{"formula": "NbMnNi2", "sg": "P4/mmm", "xc": "r²SCAN", "states at the Fermi level [per eV per atom]": 0.42}
{"formula": "SrLaTe2", "sg": "P-3m1", "xc": "r2SCAN+rVV10", "bulk modulus [GPa]": 47}
{"formula": "Mg2Pd2Si", "sg": "C2/c", "xc": "r²SCAN", "states at the Fermi level [per eV per atom]": 0.31}
{"formula": "Ca6YSe8", "sg": "Fm-3m, No. 225", "xc": "r2SCAN+rVV10", "states at the Fermi level per eV per atom of its element (Ca 3d)": 0.060, "states at the Fermi level per eV per atom of its element (Y 4d)": 0.037, "states at the Fermi level per eV per atom of its element (Se 4p)": 0.84}
{"formula": "IrSn4", "sg": "P3_121, No. 152", "xc": "r²SCAN", "remark": "metallic, and in good metals electrons carry most of the heat", "bulk over shear modulus": 1.84, "longitudinal sound speed [km/s]": 4.05, "transverse sound speed [km/s]": 2.27, "mean sound speed [km/s]": 2.53, "Debye temperature [K]": 263, "minimum lattice thermal conductivity [W/(m K)]": 0.59, "experimental value": "Debye temperature 255 K (single crystal, calorimetric, low-temperature specific heat)"}
{"formula": "Ca2Pd6Sb3", "sg": "P-62m, No. 189", "xc": "r²SCAN", "interband ε2 (3 eV)": 8.6, "interband ε2 (5 eV)": 5.2}
{"formula": "Na3Mn2O6", "sg": "C2", "xc": "r2SCAN+U", "magnetisation [T]": 0.47, "spin polarisation at Fermi level [%]": 100}
{"formula": "K2ReS4", "sg": "P2_1/m, No. 11", "xc": "r2SCAN+rVV10", "mean Bader basin volume (K) [Å³]": 20.9, "mean Bader basin volume (Re) [Å³]": 16.6, "mean Bader basin volume (S) [Å³]": 32.5}
{"formula": "Cu2Si", "sg": "P-62m, No. 189", "xc": "r²SCAN", "absorption of a small sphere in water (400 to 700 nm) [μm²/μm³]": 12, "absorption of a small sphere in water (700 to 1350 nm) [μm²/μm³]": 4.2}
{"formula": "Sr2Au3Ga", "sg": "Pmm2, No. 25", "xc": "r²SCAN", "remark": "metallic, and in good metals electrons carry most of the heat", "bulk over shear modulus": 3.05, "longitudinal sound speed [km/s]": 2.96, "transverse sound speed [km/s]": 1.42, "mean sound speed [km/s]": 1.59, "Debye temperature [K]": 161, "minimum lattice thermal conductivity [W/(m K)]": 0.37}
{"formula": "Sr4BiI5", "sg": "C2/m, No. 12", "xc": "r2SCAN+rVV10", "field gradient Vzz (Bi) [×10²¹ V/m²]": 4.21, "field gradient's asymmetry (Bi)": 0.89, "quadrupole coupling size (Bi) [MHz]": 43.0, "highest NQR line (Bi) [MHz]": 6.68}
{"formula": "In(SO4)(OH)", "sg": "C2/c, No. 15", "xc": "HSE", "computed band gap [eV]": 5.38}